Simulation summary

LiCu3 (Pm-3m) / DFT-PBEsol / volume per atom 11.4 Å³ per atom
SiC (P3m1), +1.5% (0001) biaxial strain / DFT-PBE / volume per atom 11.2 Å³ per atom [lab value: unstrained SiC (R3m): volume 10.33 Å³/atom (diffraction)]
B2 AlRu (Pm-3m) / PET-OMAD-S (machine-learned potential) / volume per atom 13.2 Å³ per atom [lab value: volume 13.39 Å³/atom (diffraction)]
TiSiC2 (P3m1), -1% uniaxial strain parallel to [0001] / DFT-PBEsol / volume per atom 11.5 Å³ per atom
beta-Sn (I41/amd), +4.5% (001) biaxial strain / DFT-PBEsol / volume per atom 28.6 Å³ per atom [lab value: unstrained Sn (I41/amd): volume 27.06 Å³/atom (298 K, diffraction)]
breithauptite (NiSb) (P63/mmc) / DFT-PBE / volume per atom 17.6 Å³ per atom [lab value: volume 17.22 Å³/atom (diffraction)]
Ru2LaSi2 (I4/mmm) / DFT-r2SCAN / volume per atom 17.9 Å³ per atom
PbZnSe2 (P-4m2) / PET-MAD-S 1.6 (machine-learned potential) / volume per atom 30.2 Å³ per atom
YCu (Pm-3m) / PET-OMAD-S (machine-learned potential) / volume per atom 20.1 Å³ per atom
zinc-blende CdSe, -2.4% uniaxial strain parallel to [001] / MACE-MPA-0 (machine-learned potential) / volume per atom 30.2 Å³ per atom [lab value: unstrained CdSe (P63mc): volume 28.05 Å³/atom (diffraction)]
CuAu-ordered InGaSb2 / TPSS / volume per atom 32.6 Å³ per atom
TiSi3C4 (P3m1) / DFT (LDA) / volume per atom 10.7 Å³ per atom
AlRu2Si (P4/mmm) / PET-OMAD-S (machine-learned potential) / volume per atom 12.6 Å³ per atom
WTiC (P3m1) / PET-OMat-S (machine-learned potential) / volume per atom 12.7 Å³ per atom
ZnBeS2 (P3m1) / DFT-PBE / volume per atom 17.3 Å³ per atom
RuSe2 (Pa-3) / vdW-DF-cx / volume per atom 18.1 Å³ per atom [lab value: volume 17.42 Å³/atom (diffraction)]
TiHf2N3 (P-3m1) / vdW-DF-cx / volume per atom 10.8 Å³ per atom
L12 Al3Sc (Pm-3m) / DFT (LDA) / volume per atom 16.4 Å³ per atom
Li4BrCl3 (Pm-3m) / DFT-PBE / volume per atom 18.2 Å³ per atom
wurtzite ZnTe, at p = 1.5 GPa / DFT (LDA) / volume per atom 26.0 Å³ per atom [lab value: ZnTe (P63mc) at ambient pressure: volume 27.59 Å³/atom (diffraction)]
rock-salt ScN (Fm-3m), at 2 GPa / DFT-PBE / volume per atom 11.4 Å³ per atom [lab value: ScN (Fm-3m) at ambient pressure: volume 10.94 Å³/atom (diffraction)]
cubic BN, -0.5% (111) biaxial strain / DFT-PBEsol / volume per atom 5.8 Å³ per atom [lab value: unstrained BN (F-43m): volume 5.91 Å³/atom (diffraction)]
B1 BaSe / DFT-PBEsol / volume per atom 35.2 Å³ per atom [lab value: volume 35.94 Å³/atom (diffraction)]
inverse perovskite InTi3C / rev-vdW-DF2 / volume per atom 15.2 Å³ per atom
VTa3C4 (Cmmm) / DFT-r2SCAN / volume per atom 10.6 Å³ per atom
Mo2Ta2CN (I-4m2) / DFT-PBE / volume per atom 12.9 Å³ per atom
cubic BAs, -1.5% uniaxial strain parallel to [110] / DFT-PBEsol / volume per atom 13.5 Å³ per atom [lab value: unstrained BAs (F-43m): volume 13.63 Å³/atom (diffraction)]
SbAl3As4 (P-43m) / DFT-PBEsol / volume per atom 25.1 Å³ per atom
KSnAs (P63mc) / DFT (LDA) / volume per atom 29.4 Å³ per atom [lab value: volume 31.21 Å³/atom (diffraction)]
fluorite-type CoSi2 / DFT-PBEsol / volume per atom 12.5 Å³ per atom [lab value: volume 12.87 Å³/atom (diffraction)]
MoNb (P4/mmm), 3/3 superlattice / vdW-DF2 / volume per atom 17.9 Å³ per atom
α-Ta / SevenNet-0 (machine-learned potential) / volume per atom 18.3 Å³ per atom [lab value: volume 18.06 Å³/atom (diffraction)]